At the PET-OMat-S (machine-learned potential) level, CoNiCu [#156] (-3% [1-100] uniaxial strain) shows a V/N of 11 A^3/atom.

According to SevenNet-l3i5 (machine-learned potential), LiBS2 [#160] (pressure: 2 GPa) has a V/N of 14 A^3/atom.

According to DFT-PBEsol, rhombohedral LiNiO2 (under biaxial strain of +2.4% in the (0001) plane) has a V/N of 9 A^3/atom.

According to MACE-MPA-0 (machine-learned potential), Ge5Si9 [#160] has an arithmetic mean of the Voigt and Reuss shear moduli of 45.71 GPa, a modulus of elasticity (Hill average) of 115.3 GPa, an elastic stiffness constant C11 of 152.1 GPa, an elastic stiffness constant C12 of 51.18 GPa, an elastic stiffness constant C13 of 39.81 GPa and an elastic stiffness constant C33 of 159.7 GPa.

At the SevenNet-l3i5+D3(BJ) (machine-learned potential) level, Cu2ScAlO4 [#10] shows an arithmetic mean of the Voigt and Reuss shear moduli of 54.66 GPa, a modulus of elasticity (Hill average) of 147.1 GPa, a ν_VRH of 0.346, a longitudinal wave velocity of the polycrystalline aggregate of 6.928 km s⁻¹, a speed of sound (shear waves, polycrystal) of 3.365 km s⁻¹ and a θ_D from elastic constants of 501.5 K.

At the DFT-PBEsol level, TiNbCo6 [#123] shows an electronic density of states near the Fermi level (within about 0.2 eV) of 1.037 states/eV per atom.

At the SCAN level, FePt3 [#123] (remark: doubtful: it includes the strain energy of another functional's geometry) shows a formation energy from the elements of -0.4 eV atom⁻¹. In the lab, FePt3 (Pm-3m) shows a formation enthalpy of -82.78 kJ/mol (high-temperature direct synthesis calorimetry).

According to DFT (LDA), ordered Hf0.5Zr0.5S0.75Se1.25 [#156] (biaxially strained by +3% in the (0001) plane, cell otherwise fixed) has an electron effective mass m* of 0.53 m_0.